compound; space group; system; functional; remark; result; observed
Gd3SbO7; Cmcm; -; PBE+U; -; formation enthalpy -3.3 eV atom⁻¹; -
CGeSi4; Imm2; +3% uniaxial strain along [100], other dimensions held; DFT-PBEsol; -; "average nearest-neighbor distance ⟨dNN⟩ 2.189 angstrom; shortest Ge–X distance (X in the first shell) 2.342 angstrom; longest Ge bond length in the first coordination shell 2.345 angstrom"; -
HfKCsF6; P3m1; -; DFT-PBE; -; cell volume per atom 19 Å³/atom; -
Zn3S2Se; P3m1; -; DFT-PBE; doubtful: it includes the strain energy of another functional's geometry; formation enthalpy -0.8 eV atom⁻¹; -
ZnMgPI; -; sheet, in-plane uniaxial ε = +2%, ⊥ shortest lattice translation; DFT (LDA); -; "energy relative to the unstrained structure 2.472 meV per atom; 2D uniaxial stress σ (positive in tension) 1.183 N/m"; -
orthorhombic SiS2; -; -; GW (G₀W₀@PBE); -; calculated Eg (direct) 4.872 eV; -
hcp Co; -; -; DFT (LDA); -; net magnetization 1.6 μ_B/atom; saturation moment per atom = 1.72 μB (single crystal, Magnetization curves down to 2.4 K)
Al3Ga4N7; R3m; -; DFT-PBEsol; -; formation enthalpy -1.0 eV atom⁻¹; -
PtNiCo3; P3m1; on the lattice of PtNiAl3; AM05; -; net magnetization 1.3 μ_B/atom; -
Zn4Se3Te; Cm; -; HSEsol; -; calculated E_gap 2.0 eV; -
MnLi2F6; P42/mnm; (001)-plane biaxial strain: -2.4%; DFT-PBEsol; -; "a-axis length 4.460 angstrom; cell parameter along the c axis 8.902 angstrom; crystallographic density Dx 3.428 g/cm3; average nearest-neighbor distance ⟨dNN⟩ 1.840 angstrom; shortest F–X distance (X in the first shell) 1.805 angstrom; longest F bond length in the first coordination shell 2.039 angstrom"; -
NbTaCrC3; Amm2; opposite spins on successive (100) layers; RPBE; -; "density of states N(E) averaged over approximately EF ± 0.4 eV 0.362 states/eV per atom; maximum local spin moment 1.906 μB"; -
ordered Sn0.1Si0.4Ge0.5; Cm; -; HSE06@PBE; -; calculated Eg (direct) 1.094 eV; -
GaCo6InN2; P4/mmm; -; DFT-PBEsol; -; "crystallographic density Dx 8.991 g/cm3; average nearest-neighbor distance ⟨dNN⟩ 2.018 angstrom; a-axis length 3.736 angstrom; cell parameter along the c axis 7.490 angstrom; mean distance d_avg of the 12 nearest atoms from the Ga site 2.590 angstrom"; -
PtNa2H4; I4/mmm; (100)-plane biaxial strain: -3%; DFT-PBE; -; calculated E_gap 2.2 eV; -
P2Pb2O7; Fd-3m; -; SevenNet-0 (machine-learned potential); without LO-TO splitting; top zone-centre optical mode 605 cm⁻¹; -
wurtzite BeTe; -; under uniaxial strain of +1.5% in the [11-20] direction; DFT-PBEsol; -; "energy relative to the unstrained structure 1.564 meV per atom; uniaxial stress σ (positive in tension) 1.523 GPa"; -
hexagonal close-packed Zn; -; under 4 GPa pressure; PBE+D3(BJ); -; calculated E_gap 0.0 eV; Zn (P63/mmc) at ambient pressure: band gap = 0 eV (a metal, no gap)
AlCuO2; P4mm; lattice fixed to that of CuGaO2; DFT (LDA); -; calculated E_gap 0.0 eV; -
rock-salt SnTe; -; -; DFT-PBEsol; -; cell volume per atom 31 Å³/atom; volume = 31.55 Å³/atom (diffraction)
lonsdaleite Si; -; under uniaxial strain of +2.4% in the [0001] direction; hybrid DFT (HSE06); -; calculated Eg (direct) 1.950 eV; unstrained Si (Fd-3m): smallest direct gap = 3.48 eV
Hf2LaKO6; P4/mmm; under 6 GPa pressure; MACE-MPA-0+D3(BJ) (machine-learned potential); -; cell volume per atom 13 Å³/atom; -
SnZrS4; P3m1; -; PET-OMat-S+D3(BJ) (machine-learned potential); -; cell volume per atom 22 Å³/atom; -
MoV2TaCN3; P3m1; (0001)-plane biaxial strain: +2.4%; LDA (VWN); -; total DOS at the Fermi energy 0.299 states/eV per atom; -
Al9NbTa2; Fmmm; under uniaxial strain of +1.6% in the [001] direction; PET-OMat-S (machine-learned potential); -; cell volume per atom 16 Å³/atom; -
ordered Sn0.125Si0.875C; P3m1; under uniaxial strain of -3% in the [11-20] direction; DFT-PBE; -; mean ε_trans 0.440 %; -
PbGeSeS3; P1; lattice fixed to that of SnGeSeS3; DFT-PBEsol; doubtful; directionally averaged hole effective mass (harmonic mean) 0.376 m0; -
TiO2; P42/nmc; -; r2SCAN+SOC; -; electron band mass 0.79 m0; TiO2 (anatase, I41/amd): electron mass = 1 m_e (smallest effective mass, slightly oxygen-deficient)
Pb2GeSn; P3m1; -; PET-MAD-S 1.6 (machine-learned potential); -; lowest optical-branch frequency at the BZ center (negative for an imaginary mode) 25.19 cm⁻¹; -
SnO; -; sheet, biaxially strained in plane by +1%; hybrid DFT (HSE06); -; calculated Eg (direct) 3.837 eV; -
Sc3AlN4; R-3m; -; AM05; -; cell volume per atom 10 Å³/atom; -
ReSrH9; P63/mmc; -; PET-OMat-S+D3(BJ) (machine-learned potential); -; incompressibility 38 GPa; -